Calculated properties

With GGA-PBE, we obtain for CaZn<sub>2</sub>Sb<sub>2</sub> (#164) (under 2 GPa) an atomic volume of 25.1 Å^3/atom. As measured, CaZn2Sb2 (P-3m1) at ambient pressure has a volume of 25.50 Å³/atom (diffraction).
With GGA-PBE, we obtain for Pd<sub>3</sub>Ni<sub>3</sub>Sn<sub>2</sub> (#25) an atomic volume of 15.2 Å^3/atom.
With r²SCAN, we obtain for alpha′-FeCo a magnetization M of 2.41 μ_B/atom. In the lab, it shows a saturation moment per atom of 2.5 μB (0 K).
With PW91, we obtain for alpha-quartz SiO2 (P3121) (+2.4% biaxial strain in the (0001) plane) an atomic volume of 13.3 Å^3/atom. Experiment gives unstrained SiO2 (P3121) a volume of 12.58 Å³/atom (diffraction).
With revPBE+D3(BJ), we obtain for cubic RbPbBr3 (Pm-3m) (on the lattice of CsPbBr3) a polycrystalline shear modulus in the Voigt-Reuss-Hill approximation of 8.76 GPa, an isotropic Young's modulus in the Voigt–Reuss–Hill (VRH) scheme of 22.76 GPa, a stiffness matrix element C11 of 47.47 GPa, a stiffness matrix element C12 of 4.72 GPa and a stiffness matrix element C44 of 4.33 GPa.
Calculations on B2NP (P3m1) (at 6 GPa) with PBE+D3(BJ) yield an atomic volume of 9.0 Å^3/atom.
Calculations on AuMnF<sub>4</sub> (#140) with PBE+U yield an atomic volume of 13.4 Å^3/atom.
With WC, we obtain for MoCu (#129) a calculated bandgap of 0.00 eV.